At the SCAN+rVV10 level, a neutral gallium monovacancy (V_Ga) in gallium(II) sulfide (Pnnm) (64-atom supercell) shows a calculated widest gap near the Fermi level of 1.743 eV and a calculated gap between filled and empty levels of 0.000 eV. In experiments on undoped GaS (beta polytype, hexagonal, P63/mmc), the band gap is 2.59 eV (77 K). At the DD-r2SCANH level, α-cristobalite silica (P4₁2₁2) shows a calculated widest gap near the Fermi level of 10.36 eV and a calculated gap between filled and empty levels of 10.36 eV. Experimentally, SiO2 (quartz, P3121) has a band gap of 9.0 eV (approximate). At the optB86b-vdW level, a neutral nitrogen monovacancy (V_N) (4-fold site) in LaTaN₂O (Pmc2₁) (40-atom supercell) shows a calculated widest gap near the Fermi level of 1.159 eV and a calculated gap between filled and empty levels of 0.000 eV. Measurements on undoped LaTaN2O (alloy, C2/m) find a band gap of 1.9 eV (optical measurement). According to HSE06, selenium on the phosphorus site (Se_P) (site 3 of 5) in In₅GaP₅Sb (Pmm2) (1 of 20 replaced) has a calculated widest gap near the Fermi level of 0.493 eV and a calculated gap between filled and empty levels of 0.000 eV. According to r2SCAN, bromine on the chlorine site (Br_Cl) in Cs₂SnCl₂At₂ (I4/mmm) (1 of 10 replaced) has a calculated widest gap near the Fermi level of 1.707 eV and a calculated gap between filled and empty levels of 1.707 eV. According to LDA, Ga substituting for Zn in chalcopyrite ZnSiAs2 (I-42d) (1 in 8) has a calculated widest gap near the Fermi level of 0.787 eV and a calculated gap between filled and empty levels of 0.000 eV. Measurements on undoped ZnSiAs2 (chalcopyrite, I-42d) find a band gap of 1.74 eV (300 K). At the HSE06 level, hafnium on the zirconium site (Hf_Zr) (site 2 of 2) in Sr₂Zr₃O₈ (C2/m) (1 of 6 replaced) shows a calculated widest gap near the Fermi level of 5.489 eV and a calculated gap between filled and empty levels of 5.489 eV. According to DD-PBE0, arsenic on the selenium site (As_Se) (site 2 of 3) in Cd₅ZnSe₅Te (P3) (1 of 15 replaced) (remark: doubtful: the k-mesh, or the interpolation on it, may be too coarse) has a calculated widest gap near the Fermi level of 0.582 eV.